[MACE-MPA-0 (machine-learned potential)] K2NiF4-type Ca2SiO4, biaxially strained by -1% in the (110) plane: volume = 10.8 Å³ per atom; vs measured: unstrained Ca2SiO4 (P21/c): volume 12.32 Å³/atom (diffraction)
[PBE+D3(BJ)] MgCdSSe [P3m1, #156]: formation energy = -1.00 eV per atom
[LDA] ordered Sn0.5Ge0.25Si0.25 [P3m1, #156], biaxially strained by -0.75% in the (0001) plane: volume = 26.2 Å³ per atom
[PBEsol] Ti3Sr2BaO9 [P4/mmm, #123], ε_[110] = -1.5%, uniaxial: energy relative to the unstrained cell = 2.651 meV/atom, uniaxial stress, positive in tension = -4.496 GPa
[PET-OMat-S (machine-learned potential)] Nb4C3Ge [P63/mmc] (remark: without LO-TO splitting): highest zone-center phonon = 638 cm⁻¹
[PBE] In6Au6Zr3Hf [I-42m, #121], biaxially strained by -0.8% in the (001) plane: volume = 20.3 Å³ per atom
[LDA] Cu4GeSiSb4 [Amm2, #38] (remark: doubtful: it includes the strain energy of another functional's geometry): formation energy = 0.30 eV per atom
[r²SCAN] Li5Sb [R32], +1.6% biaxial strain in the (0001) plane: density of states within about 0.2 eV of the Fermi level = 0.366 states/eV per atom
[PBE+D3(BJ)] MoW3S3Se5 [Cm, #8], biaxially strained by -1.6% in the (100) plane: volume = 18.4 Å³ per atom
[PBEsol] B4NPSb2 [R3m]: volume = 13.4 Å³ per atom
[PBE+U] OsGd2Si3 [P63/mmc, #194]: theoretical gap between filled and empty bands at the mesh's k-points, which can be wider than the band gap (0 if under 0.1 eV) = 0.00 eV
[PBEsol] Cd5MgSe6 [P3m1, #156]: volume = 27.8 Å³ per atom